Computed values

At the r²SCAN+rVV10, harmonic level, Al$_2$CuNaTe$_4$ (I$\bar{4}$2m) (element: Cu) shows a root-mean-square displacement of Cu along one axis at 298 K by r2SCAN with dispersion forces of 0.153 Å.
According to r²SCAN, BaS$_8$ (C2) has a volume of 29.1 Å³/atom.
According to r²SCAN, NNb$_{13}$Zr (P4/nmm) has an energy of formation of -0.25 eV/atom.
According to r²SCAN, TiRu4BeSi2 (I41/amd) has an energy of formation of -0.76 eV/atom.
At the r²SCAN level, Ca$_6$FeN$_5$ (P6$_3$/mcm) shows a largest atomic moment of 2.16 μB, a magnetisation of 0.00 T and a lead of parallel spins over the best other order of -3 meV per magnetic atom.
According to r²SCAN+rVV10, AsIn$_2$P (Cmmm) has a density of 4.94 g/cm³, an energy above competing phases of 81 meV/atom and a cohesive energy of 3.25 eV/atom.
At the r²SCAN level, Al$_6$Be$_6$C$_3$S$_4$Se$_5$ (P2) shows a volume of 16.0 Å³/atom.
According to HSE06+D3, BCuGe$_2$P$_4$ (I$\bar{4}$2m) has a net moment of 0.00 μB/atom.
In the lab, LiI (Fm-3m) shows a refractive index of 1.955 (at 589.3 nm). At the r²SCAN, of the electrons alone, at long wavelengths level, LiI (I4/mmm) shows a birefringence of 0.013 and a refractive index of 1.927.
According to r²SCAN, WFe2Zn (Fm-3m) (no spin) has a volume of 12.1 Å³/atom.
At the r²SCAN level, C$_4$Cd$_3$Ti$_7$ (R$\bar{3}$m) shows a volume of 14.2 Å³/atom.
At the r²SCAN level, AlN$_2$Sc (Pna2$_1$) shows a bulk modulus of 167 GPa.
According to HSE, B$_2$S$_4$W (P3m1) has a theoretical least direct gap of 2.67 eV.
According to DD-r²SCANH with spin-orbit coupling, AsCsGa$_2$O$_9$RbTa (P2$_1$) has an excess of the least direct gap over the band gap by DD-r2SCANH of 0.06 eV.
At the HSE level, Be$_6$O$_{31}$Pb$_2$Sr$_7$Ti$_8$ (C2) shows a theoretical least direct gap of 3.44 eV and a theoretical band gap with spin-orbit coupling of 3.25 eV.
According to HSE06, on the structure from r²SCAN, of the electrons alone, at long wavelengths, ClCs$_2$H$_2$O$_6$P$_2$Sc (P$\bar{3}$m1) has a refractive index in HSE06 of 1.601 and a birefringence in HSE06 of 0.054.
According to r²SCAN, BeGa$_4$Mn$_2$Mo$_3$O$_{16}$Zn (P3m1) (temperature: 300) has a share of the heat-carrying phonons' scattering that is by four-phonon collisions at 300 K by the Boltzmann equation in r2SCAN of 3.6 % and a free path beyond which half of the heat is carried at 300 K by the Boltzmann equation in r2SCAN of 104.1 nm.
At the r²SCAN level, GaPt$_2$Sn (P6$_3$/mmc) shows a theoretical band gap of 0.00 eV.
At the Boltzmann equation in r²SCAN level, HfOS (hafnium oxysulfide) (P2$_1$3) (temperature: 300) shows a mean lattice thermal conductivity at 300 K by the Boltzmann equation in r2SCAN of 9.09 W/(m K), a lattice thermal conductivity in r2SCAN at 300 K in the worst direction of 9.10 W/(m K), a ratio of the best direction's lattice thermal conductivity to the worst's at 300 K by the Boltzmann equation in r2SCAN of 1.00, a mean width of the phonons, as a share of their frequency, at 300 K by the Boltzmann equation in r2SCAN of 0.76 % and a share of the lattice thermal conductivity that is tunnelling between modes at 300 K by the Boltzmann equation in r2SCAN of 1.29 %.
At the r²SCAN with independent particles and HSE06's gap, at 589 nm level, AgAlHgMgO$_4$ (P2/m) shows a birefringence at 589 nm, if that lies below the direct gap of 0.092 and a refractive index at 589 nm, if that lies below the direct gap of 2.54.
According to r²SCAN, Sr2MgTeO6 (C2/m) has a density-of-states mass of the electrons of 0.45 mₑ, a density-of-states mass of the holes of 5.58 mₑ, an electrons' least distance to the next band, among the states near their edge of 1.66 eV, an electron mass in the lightest direction of 0.43 mₑ, an electron mass in the heaviest direction of 0.48 mₑ and a distance from the electrons' edge to the other spin's of 0.00 eV.
According to r²SCAN+rVV10, K2MgHgCdTe4 (I222) has a volume of 34.5 Å³/atom.
At the r²SCAN level, the MnO$_8$Tb$_2$V (310) surface (I$\bar{4}$m2) shows a surface energy of 0.80 J/m2.
At the r²SCAN level, I$_2$Sb$_4$SrTe$_6$ (C222$_1$) shows a volume of 39.5 Å³/atom.